Calculations on FeIrO₄ (space group No. 109) with r2SCAN meta-GGA (remark: doubtful) yield an atomic volume of 10.1 Å³ per atom.
With DFT (PBEsol), we obtain for Cr₃Mn₄ (space group No. 139) an atomic volume of 10.7 Å³ per atom.
Calculations on NbW2 (space group Fd-3m) with DFT (PBEsol) yield an atomic volume of 17.1 Å³ per atom.
With SOGGA, we obtain for LaIn₂BiSe₄ (space group No. 10) an atomic volume of 28.5 Å³ per atom.
Calculations on Pd₅PbAs (space group No. 123) with DFT (PBEsol) yield an atomic volume of 16.4 Å³ per atom.
With r2SCAN meta-GGA, we obtain for L12 TaRh₃ an atomic volume of 14.5 Å³ per atom. When it is measured, the volume is 14.38 Å³/atom (diffraction).
With HISS, we obtain for Ag₃Mn₃VS₈ (space group No. 166) ((0001) in-plane biaxial strain of +0.75%) an atomic volume of 19.0 Å³ per atom.
With PET-MAD-S 1.6 (machine-learned potential), we obtain for wurtzite BeTe an atomic volume of 22.7 Å³ per atom.
With r2SCAN meta-GGA, we obtain for CsCl₃ (space group No. 166) an atomic volume of 49.2 Å³ per atom.
Calculations on CoPt₂Cu₂ (space group No. 164) with DFT (PBEsol) yield an atomic volume of 12.9 Å³ per atom.
Calculations on WRh2 (space group I4/mmm) with r2SCAN meta-GGA yield an atomic volume of 14.4 Å³ per atom.
Calculations on Fe3Pt4Si (space group I4/mmm) with r2SCAN meta-GGA yield an atomic volume of 13.8 Å³ per atom.
With PET-OMat-S (machine-learned potential), we obtain for TiRu₃Al₅ (space group No. 44) (pressurized to 7.5 GPa) an atomic volume of 16.1 Å³ per atom.
Calculations on La₃AuN₃ (space group No. 123) (+2.25% [100] uniaxial strain) with PET-OMAD-S (machine-learned potential) yield an atomic volume of 18.5 Å³ per atom.
With HSE06 hybrid DFT, we obtain for ScMnGe (space group No. 139) an atomic volume of 18.7 Å³ per atom.
With r2SCAN meta-GGA, we obtain for Sr3PbCu2O6 (space group P1) (Cm order) an atomic volume of 14.6 Å³ per atom.
With PET-OMAD-S+D3(BJ) (machine-learned potential), we obtain for C₆H₆BrN (space group No. 11) an atomic volume of 10.5 Å³ per atom. In the lab, it shows a volume of 11.43 Å³/atom (120 K, diffraction).
Calculations on C₅H₆N₂O₅ (space group No. 2) with PET-MAD-S 1.6+D3(BJ) (machine-learned potential) yield an atomic volume of 9.1 Å³ per atom. When it is measured, the volume is 9.51 Å³/atom (298 K, diffraction).
Calculations on TiNiGe (space group P-62m) (-1.6% biaxial strain in the (10-10) plane) with r2SCAN meta-GGA yield an atomic volume of 13.5 Å³ per atom.
With PET-MAD-S 1.6 (machine-learned potential), we obtain for tetragonal BaCu₂S₂ (+1.5% [110] uniaxial strain) an atomic volume of 19.1 Å³ per atom. When unstrained BaCu2S2 (Pnma) is measured, the volume is 19.67 Å³/atom (diffraction).
Calculations on Nb₅Ni (space group No. 65) with DFT (PBEsol) yield an atomic volume of 16.3 Å³ per atom. As measured, Nb5Ni (Fd-3m) has a volume of 16.44 Å³/atom (diffraction).
Calculations on Fe2Pt3Pd7 (space group C2/m) with DFT (PBEsol) yield an atomic volume of 14.3 Å³ per atom.
With r2SCAN meta-GGA, we obtain for Y6Si2PTe3 (space group C2/m) an atomic volume of 27.0 Å³ per atom.
Calculations on CsVBr6 (space group F-43m) with r2SCAN meta-GGA yield an atomic volume of 37.4 Å³ per atom.
Calculations on B2 CoFe (space group Pm-3m) (+1.5% biaxial strain in the (110) plane) with r2SCAN meta-GGA yield an atomic volume of 11.7 Å³ per atom. Experimentally, unstrained CoFe (Pm-3m) has a volume of 11.66 Å³/atom (diffraction).
With r²SCAN+rVV10, we obtain for HfMoS₂Te₂ (space group No. 187) an atomic volume of 23.8 Å³ per atom.
Calculations on MnRh₂In (space group No. 123) ((001) in-plane biaxial strain of +1%) with DFT (PBEsol) yield an atomic volume of 14.9 Å³ per atom.
Calculations on Ta₂PdS₆ (space group No. 12) ((001) in-plane biaxial strain of -1.5%) with rVV10 yield an atomic volume of 19.5 Å³ per atom. Experiment gives unstrained Ta2PdS6 (C2/m) a volume of 19.25 Å³/atom (diffraction).
With r2SCAN meta-GGA, we obtain for TaNiGa (space group No. 216) an atomic volume of 15.4 Å³ per atom.
With r2SCAN meta-GGA, we obtain for Heusler TiCo2Al (space group Fm-3m) (+1% uniaxial strain along [001]) an atomic volume of 12.2 Å³ per atom.
Calculations on TiCu₃ (space group No. 221) with r²SCAN+rVV10 yield an atomic volume of 13.0 Å³ per atom.
Calculations on PbSnSe₂ (space group No. 123) with DFT (PBEsol) yield an atomic volume of 27.3 Å³ per atom.